Within DFT (r2SCAN), sodium nitrate in P63/mmc is found to have an enthalpy of formation of -0.93 eV per atom. In experiments on NaNO3 (R-3c), the formation enthalpy is -467.9 kJ/mol (298.15 K, National Bureau of Standards evaluation of thermochemical measurements).

CaTi3O5 in Cmcm was studied in DFT (r2SCAN) (remark: the magnetic order is undecided), where its largest local moment equals 0.66 μB, its volume magnetization μ_0M equals 0.00 T and its modulus of the electron spin polarization P(E_F) equals 0.0 %.

FeCoIr2 in Pmma (transition: Néel) was studied in r2SCAN linear response, where its mean-field Néel temperature T_N from linear-response theory equals 1604 K.

Within DFT (r2SCAN), SrCa(CO3)2 in Pmc21 is found to have a modulus of rigidity (G) of 31 GPa and a Young's modulus of 81 GPa.

ScNiAl in Cmcm was studied in DFT (r2SCAN), where its calculated energy gap equals 0.00 eV.

glaserite-type V2YbK3O8 was studied in DFT (r2SCAN), where its volumetric mass density equals 3.85 g cm⁻³, its energy above the convex hull of competing phases equals -37 meV/atom and its cohesive energy per atom equals 5.34 eV per atom.

Within DFT (r2SCAN), HgY2O2Cl4 in P21 is found to have a cell volume per atom of 23.1 Å³ per atom.

Ta4V5Cr3 in P-6m2 was studied in DFT (r2SCAN), where its modulus of rigidity (G) equals 85 GPa and its Young's modulus equals 226 GPa.

Within DFT (r2SCAN), MgBa2N2 in Ibam is found to have a cell volume per atom of 19.4 Å³ per atom.

Within hybrid DFT (HSE06), RbBi2F7 in P-3m1 is found to have a calculated energy gap of 6.41 eV.

Within r2SCAN+rVV10 fit to orders, MnC2N2 in P-43m (transition: Curie) is found to have a Curie–Weiss temperature Θ_CW from exchange parameters fitted to magnetic orderings of -431 K and a spin-wave bandwidth (total-energy mapping method) of 44 meV.

Li3Ni2Nb3O12 in R3 was studied in DFT (r2SCAN) (remark: the magnetic order is undecided), where its total magnetic moment per atom equals 0.10 μB/atom.

Within hybrid DFT (HSE06), cesium nitrite in P3121 is found to have a calculated minimum direct band gap of 4.45 eV.

SiO5S in I422 was studied in DFT (r2SCAN), where its volumetric mass density equals 1.78 g cm⁻³ and its cohesive energy per atom equals 5.04 eV per atom.

Within a Pourbaix diagram (r2SCAN, with tabulated energies of ions and oxides), Mo6PbSe6S2 in P-1 is found to have a dissolved plus gaseous atom fraction on an O- and H-free basis (pH = 0, E = 0 V) of 20 %, a Pilling–Bedworth ratio for the O-containing solids formed at pH 0 and 0 V of 0.0 and an aqueous decomposition free energy ΔG_pbx at 0 V and pH 0 of 0.27 eV per atom.

SmTlPb2 in I4/mmm was studied in the free ion's multiplets, where its effective magnetic moment of the free f ion at room temperature equals 1.6 μB.